DFT results

| crystal | symmetry | system | method | remark | result | experiment |
|---|---|---|---|---|---|---|
| monoclinic TaGaSCl4 | C2, no. 5 | - | rVV10 | doubtful | CBM effective mass 1.85 m0 | - |
| hexagonal TiAl2 | P63/mmc, no. 194 | - | revTPSS | - | atomic volume 16 Å^3/atom | TiAl2 (Cmmm): volume 16.09 Å³/atom (diffraction) |
| tetragonal W2Ni | I4/mcm, no. 140 | - | r²SCAN | - | computed electronic band gap 0.0 eV | - |
| rhombohedral SrInB2O6 | R-3, no. 148 | - | PBEsol | - | atomic volume 12 Å^3/atom | - |
| Au4H4Se3S | Cm | - | rev-vdW-DF2 | doubtful: it includes the strain energy of another functional's geometry | ΔH_f 0.0 eV atom⁻¹ | - |
| AlAsO4 | P3121 | +1.5% biaxial strain in the (0001) plane, other dimensions held | DD-RSH-CAM | - | computed minimum direct energy gap 9.508 eV | - |
| zinc-blende Si0.5Ge0.5 | - | uniaxial strain ε = -0.5% along [110] | GFN1-xTB (tight binding) | - | computed minimum direct energy gap 1.843 eV | - |
| SrSeS | Cmcm | on the lattice of BaSeS | HSE06+D3 | - | computed minimum direct energy gap 2.107 eV | - |
| tetragonal Mn3FeAl4 | P4/mmm, no. 123 | +3% equibiaxial strain in (110) | v2-sregTM | - | density of states within about 0.2 eV of the Fermi energy 0.701 states/eV per atom; spin polarisation near the Fermi level -29.86 %; maximum local spin moment 2.291 μ_B | - |
| cubic In4BiSb3 | P-43m, no. 215 | - | TASK | - | computed electronic band gap 0.0 eV | - |
| inverse spinel ferrosoferric oxide | - | at p = 15 GPa | HSE06 | - | atomic volume 10 Å^3/atom | Fe3O4 (Fd-3m) at ambient pressure: volume 10.60 Å³/atom (298 K, diffraction) |
| orthorhombic RbH2I | Pmmn, no. 59 | - | BEEF-vdW | doubtful: it relaxed to a cell whose proportions differ from the given one's by over 8% | computed minimum direct energy gap 4.211 eV | - |
| rhombohedral ordered In0.8Ga0.2P0.6Sb0.4 | R3m, no. 160 | at p = 2 GPa | r²SCAN | - | unit-cell edge length a 4.243 Å; lattice parameter c 52.59 Å; D_calc 5.258 g/cm3; mean nearest-neighbor separation 2.562 Å; shortest Sb–neighbor distance in the first coordination shell 2.620 Å; longest Sb bond length in the first coordination shell 2.786 Å | - |
| hexagonal YPd2Al3 | P6/mmm, no. 191 | - | r²SCAN | - | lowest q = 0 optical phonon frequency ν_opt (minus sign if imaginary) 129.1 cm-1 | - |
| V2WMoSi4 | Pmm2 | - | TPSS | - | ΔH_f -0.3 eV atom⁻¹ | - |
| trigonal PbHgS2 | P3m1, no. 156 | - | r²SCAN | - | ΔH_f -0.3 eV atom⁻¹ | - |
| Sc2PbTiO6 | R3 | +3.6% biaxial strain in the (0001) plane, other dimensions held | r²SCAN | - | mean nearest-neighbor separation 2.076 Å; shortest Ti–neighbor distance in the first coordination shell 1.963 Å; longest Ti bond length in the first coordination shell 2.095 Å | - |
| InGaAl4P6 | P3m1 | -2% biaxial strain in the (0001) plane | revPBE0 | - | computed minimum direct energy gap 3.276 eV | - |
| monoclinic Ca3ZnO4 | Pm, no. 6 | - | MACE-MPA-0 (machine-learned potential) | - | atomic volume 16 Å^3/atom | - |
| cubic NbVW2 | F-43m, no. 216 | - | RPA@r2SCAN | - | ΔH_f -0.1 eV atom⁻¹ | - |
| rhombohedral TaW4 | R-3m, no. 166 | +1% equibiaxial strain in (11-20) | r²SCAN | - | density of states within about 0.2 eV of the Fermi energy 0.362 states/eV per atom; energy relative to the unstrained structure 4.523 meV per atom; avg. in-plane stress (+ = tension) 4.594 GPa | - |
| orthorhombic cobalt monogermanide (CoGe) | Pnma, no. 62 | - | r²SCAN | - | ΔH_f -0.1 eV atom⁻¹ | - |
| monoclinic nickel phosphorus triselenide (NiPSe3) | C2/m, no. 12 | (001) plane strained biaxially by +3.6%, remaining dimensions unchanged | LDA | not the ground state | density of states within about 0.2 eV of the Fermi energy 0.718 states/eV per atom; spin polarisation near the Fermi level 5.42 %; maximum local spin moment 0.781 μ_B | - |
| AcCuF6 | C2/m | at 7.5 GPa | SCAN+rVV10 | - | computed electronic band gap 2.2 eV | - |
| monoclinic NaY2AgSe4 | P2/m, no. 10 | - | r²SCAN | - | lowest q = 0 optical phonon frequency ν_opt (minus sign if imaginary) 27.14 cm-1 | - |
| hexagonal LaPd2Ag3 | P6/mmm, no. 191 | - | HSE06 | - | lowest q = 0 optical phonon frequency ν_opt (minus sign if imaginary) 39.84 cm-1 | - |
| monoclinic AlBN2 | Pm, no. 6 | (100) plane strained biaxially by +1.5%, remaining dimensions unchanged | LDA | - | energy relative to the unstrained structure 6.777 meV per atom; avg. in-plane stress (+ = tension) 7.978 GPa | - |
| MgZnSe2 | P-4m2 | - | LC-ωPBE | - | computed minimum direct energy gap 7.514 eV | - |
| trigonal SrPbCd2O2S2 | P3m1, no. 156 | - | LDA | doubtful: it includes the strain energy of another functional's geometry | ΔH_f -1.4 eV atom⁻¹ | - |
| RhSi2 | Fm-3m | - | vdW-DF2 | - | Debye temperature from elastic wave velocities 150.1 K | - |
| HgZnSTe | I212121 | +1.5% uniaxial strain along [001] | PBEsol | - | lowest q = 0 optical phonon frequency ν_opt (minus sign if imaginary) 33.62 cm-1; average lattice thermal conductivity at room temperature 1.725 W/m·K; isotropic average of the lattice thermal conductivity tensor at room temperature in the absence of isotopic disorder 1.740 W/m·K | - |
| rhombohedral Zn2Ga2O5 | R3m, no. 160 | +1.5% equibiaxial strain in (10-10) | PBEsol | without LO-TO splitting | highest Γ-point phonon frequency 678 cm-1 | - |